Simulation summary

## 1T-TiSe2 [P-3m1]
optB88-vdW results
volume: 22.4 Å³/atom
experiment: volume = 21.80 Å³/atom (diffraction)

## TiZr2Sr3O9 [No. 65]
PBEsol results
volume: 13.3 Å³/atom

## AuC6 [No. 191], at 3 GPa
PET-OMAD-S (machine-learned potential) results
volume: 11.3 Å³/atom

## TaBiO4 [No. 115]
PET-OMat-S (machine-learned potential) results
volume: 12.7 Å³/atom
experiment: TaBiO4 (Pnna): volume = 13.72 Å³/atom (diffraction)

## Sn3Ag12Sb [No. 25], -1.5% uniaxial strain along [100]
PBEsol results
volume: 18.2 Å³/atom

## vacancy-ordered double perovskite ZrCs2Cl6
PET-OMAD-S+D3(BJ) (machine-learned potential) results
volume: 28.2 Å³/atom
experiment: volume = 31.31 Å³/atom (diffraction)

## cubic MoZnSr2O6, at 7.5 GPa
PET-MAD-S 1.6+D3(BJ) (machine-learned potential) results
volume: 11.8 Å³/atom
experiment: MoZnSr2O6 (I4/m) at ambient pressure: volume = 12.46 Å³/atom (diffraction)

## Mg4SiGe [No. 123]
PBEsol results
volume: 21.3 Å³/atom

## NiCoFe [No. 156], +0.5% biaxial strain in the (0001) plane
PET-OMat-S (machine-learned potential) results
volume: 11.2 Å³/atom

## MgZnTi2O6 [Cm]
PBE results
volume: 12.0 Å³/atom

## Cu4RbS3 [No. 123]
PBEsol results
volume: 17.3 Å³/atom

## Sn3TiS8 [No. 166], -1% uniaxial strain along [1-100]
SevenNet-l3i5 (machine-learned potential) results
volume: 23.4 Å³/atom

## Pb3Zr2TiO9 [Pm]
SevenNet-0+D3(BJ) (machine-learned potential) results
volume: 14.3 Å³/atom

## SnTiHf2O8 [No. 71]
PBEsol results
volume: 11.8 Å³/atom

## Ni [No. 225], started as Fmmm
PBE results
volume: 10.9 Å³/atom
experiment: volume = 10.94 Å³/atom (diffraction)

## SnZnPt2 [No. 216]
PET-OMAD-S (machine-learned potential) results
volume: 16.2 Å³/atom

## NbP [No. 187]
PBE results
volume: 16.1 Å³/atom

## HfZn2SiO6 [No. 146]
vdW-DF results
volume: 10.8 Å³/atom

## Pb4TiRuTa2O12 [I4/mmm]
MACE-MPA-0 (machine-learned potential) results
volume: 13.3 Å³/atom

## Cd3HgS4 [No. 6], at 4.5 GPa
PET-MAD-S 1.6 (machine-learned potential) results
volume: 23.9 Å³/atom

## Zr2Hf5N7 [No. 12], +1% biaxial strain in the (010) plane
PBE results
volume: 12.0 Å³/atom

## GaInPSb [No. 160], -1.5% biaxial strain in the (0001) plane
PBEsol results
volume: 26.4 Å³/atom

## GaInSeTe [No. 164], +1% biaxial strain in the (0001) plane
r2SCAN+rVV10 results
volume: 30.3 Å³/atom

## Pb8S6SeTe [No. 166], -0.5% uniaxial strain along [0001]
PET-OMAD-S (machine-learned potential) results
volume: 26.9 Å³/atom

## W2CdMgO6 [No. 31], -3.6% biaxial strain in the (010) plane
PBEsol results
volume: 10.5 Å³/atom

## YIn2AlN4 [I4/mmm], at 8 GPa
PBE results
volume: 12.0 Å³/atom

## SnCdSe2 [P4/mmm], -1.2% uniaxial strain along [001]
PBE results
volume: 25.4 Å³/atom

## Ag9Sn5 [P3m1]
vdW-DF-C09 results
volume: 20.5 Å³/atom

## Ag2Se [Cmce]
r²SCAN results
remark: doubtful: it relaxed to a cell whose proportions differ from the given one's by over 8%
volume: 20.7 Å³/atom
experiment: Ag2Se (P212121): volume = 19.86 Å³/atom (290 K, diffraction)

## Rb6ClBr5 [No. 12], -0.5% biaxial strain in the (100) plane
PBEsol results
volume: 32.9 Å³/atom

## γ-CuBr, -1% biaxial strain in the (111) plane
PBEsol results
volume: 21.8 Å³/atom
experiment: unstrained CuBr (F-43m): volume = 23.03 Å³/atom (diffraction)

## NaMo6Se8 [R-3], +2% biaxial strain in the (10-10) plane
GFN1-xTB (tight binding) results
volume: 20.7 Å³/atom
experiment: unstrained NaMo6Se8 (R-3): volume = 20.66 Å³/atom (300 K, diffraction)